DFT results

compound; symmetry; system; functional; atomic volume [A^3/atom]; experimental value
trigonal WRuN2; P3m1, trigonal; -; PBE; 10; -
Pd6GaAl; P4/mmm; at 1.5 GPa; MACE-MPA-0 (machine-learned potential); 15; -
trigonal PdNi3Si2; P-3m1, trigonal; pressure: 4.5 GPa; MACE-MPA-0 (machine-learned potential); 12; -
hexagonal diamond Si; P63/mmc; +0.5% uniaxial strain along [1-100]; PET-OMat-S (machine-learned potential); 20; unstrained Si (Fd-3m): volume 20.02 Å³/atom (300 K, diffraction)